Computed values

Compound  Space group  Case  experimental value  Theory  Volume [Å³/atom]
GeSi2N4  Pm  at 5 GPa  -  SevenNet-0 (machine-learned potential)  11.0
tetragonal KMnF3 (potassium manganese trifluoride)  P4/mmm  -  KMnF3 (Pm-3m): volume 14.68 Å³/atom (240 K, diffraction)  PET-OMat-S (machine-learned potential)  15.5
orthorhombic YScAl2N4  Cmmm  -  -  DFT-PBE  11.2
monoclinic Ta4Nb2N3  Cm  (001) in-plane biaxial strain of +2%  -  DFT-r2SCAN  13.7
tetragonal Hf2TiMoN4  P4mm  under an applied pressure of 6 GPa  -  DFT-r2SCAN  10.6
monoclinic ZnTeCl  P21/m  -  -  DFT (LDA)  26.0
tetragonal ordered Sc0.5Ga0.5N  P4/mmm  under an applied pressure of 6 GPa  -  DFT (LDA)  9.9
monoclinic MoIrGe2  P21  (001) in-plane biaxial strain of -2.4%  -  DFT-r2SCAN  15.1